## GeHfS (#129)
PET-OMAD-S (machine-learned potential) results
C44: 68.13 GPa
max. Γ phonon freq. (computed cell): 315.0 cm⁻¹
Poisson's ratio from the Hill-averaged bulk and shear moduli: 0.260
longitudinal sound velocity vl (polycrystalline): 5.003 km s⁻¹
transverse elastic wave velocity in the polycrystal: 2.849 km s⁻¹
elastic Debye temperature θD: 367.2 K

## VNbC (P3m1), on the lattice of TaNbC
PET-OMAD-S (machine-learned potential) results
C44: 29.51 GPa
Poisson's ratio from the Hill-averaged bulk and shear moduli: 0.316
longitudinal sound velocity vl (polycrystalline): 5.462 km s⁻¹
transverse elastic wave velocity in the polycrystal: 2.833 km s⁻¹
elastic Debye temperature θD: 394.5 K

## PbSnS2 (R-3m)
DFT (PBEsol) results
C44: 52.28 GPa
Poisson's ratio from the Hill-averaged bulk and shear moduli: 0.264
longitudinal sound velocity vl (polycrystalline): 3.999 km s⁻¹
transverse elastic wave velocity in the polycrystal: 2.263 km s⁻¹
elastic Debye temperature θD: 257.4 K

## CHfMoNb (#187)
SevenNet-0 (machine-learned potential) results
C44: 29.37 GPa
Poisson's ratio from the Hill-averaged bulk and shear moduli: 0.384
longitudinal sound velocity vl (polycrystalline): 4.666 km s⁻¹
transverse elastic wave velocity in the polycrystal: 2.025 km s⁻¹
elastic Debye temperature θD: 271.9 K

## NiCu2Al3 (P4/mmm)
PET-OMAD-S (machine-learned potential) results
C44: 85.02 GPa
Poisson's ratio from the Hill-averaged bulk and shear moduli: 0.379

## AgInTe2 (I-42d)
DFT (PBEsol) results
C44: 20.14 GPa
Poisson's ratio from the Hill-averaged bulk and shear moduli: 0.354
longitudinal sound velocity vl (polycrystalline): 3.258 km s⁻¹
transverse elastic wave velocity in the polycrystal: 1.548 km s⁻¹
elastic Debye temperature θD: 161.7 K
measured: longitudinal speed of sound 3.125 km/s (polycrystal, 295 K, ultrasonic pulse-echo), transverse speed of sound 1.504 km/s (polycrystal, 295 K, ultrasonic pulse-echo), Debye temperature 156 K (chalcopyrite, calorimetric, 0 K value, low-temperature specific heat)

## anti-CdCl2-type Cs2O, pressure: 4.5 GPa
PET-OMAD-S (machine-learned potential) results
C44: 2.31 GPa
Poisson's ratio from the Hill-averaged bulk and shear moduli: 0.396
longitudinal sound velocity vl (polycrystalline): 2.637 km s⁻¹
transverse elastic wave velocity in the polycrystal: 1.095 km s⁻¹
elastic Debye temperature θD: 124.1 K

## Cu2La (#191)
PET-OMat-S (machine-learned potential) results
C44: 15.09 GPa
Poisson's ratio from the Hill-averaged bulk and shear moduli: 0.399
longitudinal sound velocity vl (polycrystalline): 3.498 km s⁻¹
transverse elastic wave velocity in the polycrystal: 1.433 km s⁻¹
elastic Debye temperature θD: 175.9 K

## CsCl-type MgSc
DFT (PBEsol) results
C44: 56.36 GPa
Poisson's ratio from the Hill-averaged bulk and shear moduli: 0.258

## HfRuPtSi2 (I-4m2)
PET-OMAD-S (machine-learned potential) results
C44: 92.58 GPa
Poisson's ratio from the Hill-averaged bulk and shear moduli: 0.299
longitudinal sound velocity vl (polycrystalline): 5.292 km s⁻¹
transverse elastic wave velocity in the polycrystal: 2.833 km s⁻¹
elastic Debye temperature θD: 380.0 K

## rutile-type O2Os
PET-OMAD-S (machine-learned potential) results
C44: 90.65 GPa
Poisson's ratio from the Hill-averaged bulk and shear moduli: 0.369

## C2HfSi (#115), (001)-plane biaxial strain: -1%
DFT (PBEsol) results
C44: 7.26 GPa
strain energy: 2.391 meV per atom
mean biaxial stress (tension positive): -2.793 GPa
Poisson's ratio from the Hill-averaged bulk and shear moduli: 0.424

## MoGeSi (I4mm)
PET-OMAD-S (machine-learned potential) results
C44: 142.5 GPa
Poisson's ratio from the Hill-averaged bulk and shear moduli: 0.196
longitudinal sound velocity vl (polycrystalline): 6.951 km s⁻¹
transverse elastic wave velocity in the polycrystal: 4.276 km s⁻¹
elastic Debye temperature θD: 582.4 K

## YCo2B2 (I4/mmm)
PET-OMAD-S (machine-learned potential) results
C44: 104.5 GPa
Poisson's ratio from the Hill-averaged bulk and shear moduli: 0.213
longitudinal sound velocity vl (polycrystalline): 6.645 km s⁻¹
transverse elastic wave velocity in the polycrystal: 4.011 km s⁻¹
elastic Debye temperature θD: 585.9 K

## wurtzite InN (P63mc), +0.5% uniaxial strain along [0001]
DFT (PBEsol) results
C44: 47.27 GPa
strain energy: 0.200 meV per atom
uniaxial normal stress (compression negative): 0.866 GPa
Poisson's ratio from the Hill-averaged bulk and shear moduli: 0.323
longitudinal sound velocity vl (polycrystalline): 5.474 km s⁻¹
transverse elastic wave velocity in the polycrystal: 2.801 km s⁻¹
measured: InN (P63mc): C44 55 GPa (film, grazing-incidence inelastic x-ray scattering)

## AsMo2P (#187)
PET-MAD-S 1.6 (machine-learned potential) results
C44: 147.4 GPa
Poisson's ratio from the Hill-averaged bulk and shear moduli: 0.205
longitudinal sound velocity vl (polycrystalline): 6.662 km s⁻¹
transverse elastic wave velocity in the polycrystal: 4.058 km s⁻¹
elastic Debye temperature θD: 538.1 K